DFT results

LDA run on TiGePTe2 (space group R3m, rhombohedral), freestanding sheet, 1 layer finished: density of states N(E) averaged over approximately EF ± 0.2 eV = 0.441 states/eV per atom
HSE06@PBE run on In3AlGaP5 (space group Cm), (010) surface, 6.0 Å film finished: E_vac − E_CBM = 4.60 eV
PBE run on Re3As2S3 (space group P-62m), neutral S-on-Re antisite, 24-atom cell, from the pure elements (remark: doubtful: it includes the strain energy of another functional's geometry) finished: ΔEf = 0.90 eV
HSE06 run on GeSb2Se4 (space group R3m, rhombohedral), freestanding sheet, 1 layer (remark: doubtful) finished: valence band maximum below the vacuum level = 5.81 eV
PBE run on tetragonal cesium tin iodide finished: mean atomic volume = 48.9 Å³/atom; vs expt.: CsSnI3 (Pnma): volume = 43.59 Å³/atom (300 K, diffraction)
r2SCAN+D3(BJ) run on MgHgSe2 (space group R3m, rhombohedral), (11-20) facet, 6.4 Å film finished: calculated lowest direct band-gap energy E_dir = 1.764 eV
PBE+D3(BJ) run on MgZn3O4 (space group Amm2, orthorhombic) finished: calculated lowest direct band-gap energy E_dir = 1.269 eV; vs expt.: MgZn3O4 (alloy, P63mc): band gap = 3.83 eV (film, optical absorption)
rSCAN run on Hf2TiS6 (space group C2/m, monoclinic), freestanding sheet, 2 layers finished: effective mass of electrons = 0.58 m0
PBE run on RhPt (space group P4/mmm), (101) surface, 15.8 Å film finished: average nearest-neighbour interatomic distance = 2.736 angstrom, film thickness (nucleus to nucleus) = 13.51 angstrom, shortest nearest-neighbor distance = 2.724 angstrom
PBE0@PBE run on InGaAsP (space group P3m1, trigonal), (11-20) facet, 6.2 Å film finished: calculated VBM–CBM gap = 2.32 eV
HSE06@PBE run on P-gold(I) bromide, freestanding sheet, 4 layers finished: calculated lowest direct band-gap energy E_dir = 2.513 eV
r²SCAN run on TiSiC2 (space group P3m1, trigonal), neutral Ti antisite on the Si site (TiSi) (site 1 of 2), 32-atom cell, from the pure elements finished: ΔEf = 0.25 eV